At the r2SCAN level, NpCuPO in P4/nmm (+2.4% uniaxial strain along [001], other dimensions held) shows a magnetic moment of 0.76 μB per atom.

At the HSE06 level, double perovskite Ba₂YSbO₆ shows a calculated band-gap energy of 5.75 eV.

At the HSE06 level, SnSTe in No. 6 (Pm order with 43% unlike pairs) shows a calculated band-gap energy of 0.00 eV.

According to HSEsol, Nb₂Mo₂Cr₆CoNi in No. 10 has a calculated band-gap energy of 0.00 eV.

According to PBEsol, Pt₄NiHg in No. 123 (on the lattice of Pt4NiZn) has a mean nearest-neighbor separation of 2.620 Å and an average of the 12 shortest interatomic distances from the Hg site of 2.795 Å.

At the r2SCAN level, TaAu in No. 123 shows a cell volume per atom of 17.3 Å³ per atom.

According to SevenNet-0 (machine-learned potential), L12 UAl₃ (+0.75% uniaxial strain along [001]) (remark: not the ground state) has a cell volume per atom of 19.4 Å³ per atom. When unstrained UAl3 (Pm-3m) is measured, the volume is 19.23 Å³/atom (diffraction).

According to PBEsol0, TiSn3S8 in R-3m has a calculated band-gap energy of 2.06 eV.

According to rVV10, XeN₂O₄F₂ in No. 2 has a bulk modulus K of 13 GPa.

According to r2SCAN, Ni₄Cu₃Zn in No. 139 (-1.6% biaxial strain in the (100) plane) has a lattice parameter c of 11.04 Å, a ρ of 9.391 g/cm³, a mean nearest-neighbor separation of 2.389 Å, a smallest first-neighbour distance of nickel of 2.381 Å, a longest Ni bond length in the first coordination shell of 2.444 Å and a strain perpendicular to the (100) plane of 1.083 %.

At the PBEsol level, Mo3Si4C7 in R3m (at 7.5 GPa) (remark: doubtful: the average over energy may be far from the value at the Fermi level itself, and can even change the other way) shows a density of states N(E) averaged over approximately EF ± 0.4 eV of 0.351 states/eV per atom.

At the r2SCAN level, Ir₂CdGa in No. 225 shows a density of states N(E) averaged over approximately EF ± 0.2 eV of 0.264 states/eV per atom, a mean magnitude of the group velocity on the Fermi surface of 9.109 10⁵ m/s, a Voigt–Reuss–Hill shear modulus of 62.90 GPa, an E_VRH of 172.0 GPa, a single-crystal elastic constant C11 of 294.7 GPa and a single-crystal elastic constant C12 of 176.5 GPa.